## Al1 Ga2 P3 (P3m1, no. 156), +1.2% uniaxial strain along [1-100]
HSE06@PBE results
calculated energy band gap: 2.20 eV

## Nb1 S3 Se1 W1 (P3m1, no. 156)
SCAN results
calculated energy band gap: 0.00 eV

## Mo1 S4 W1 (P-6m2, no. 187)
PBE0 results
calculated energy band gap: 2.09 eV
measured: Mo1 S4 W1 (alloy, P63/mmc): band gap = 1.4 eV (photoluminescence at ambient conditions)

## RhF3 (R-3c)
RPBE results
calculated energy band gap: 0.73 eV

## Ge1 O4 Zr1 (P-4m2, no. 115), on the lattice of HfZrO4
PBE0 results
calculated energy band gap: 2.25 eV

## H4 Mg3 O5 (P-3m1, no. 164)
HSE06@PBE results
calculated energy band gap: 5.67 eV

## PtSe2 (platinum diselenide), two-dimensional structure
PW91 results
calculated energy band gap: 1.34 eV

## C4 Cr1 Mo1 W2 (Cm, no. 8)
WC results
calculated energy band gap: 0.00 eV

## Al3 Ga1 N4 (Pm, no. 6), Pm order with 42% unlike pairs
HSE06@PBE results
calculated energy band gap: 4.94 eV
measured: Al0.75Ga0.25N (alloy, wurtzite, P63mc): band gap = 5.25 eV (film, 300 K, deep-UV photoluminescence)

## Al2 In1 N3 (P-3m1, no. 164), -1% biaxial strain in the (0001) plane
HSE06@PBE results
calculated energy band gap: 3.66 eV

## Ag1 In1 La2 Sb4 (P-4m2, no. 115), at 1.5 GPa
PBE results
calculated energy band gap: 0.00 eV

## Ge3 S2 Se1 (P-3m1, no. 164)
HSE06@PBE results
remark: doubtful: the step to a band edge, which was taken from another method's bands, may not hold here
calculated energy band gap: 0.00 eV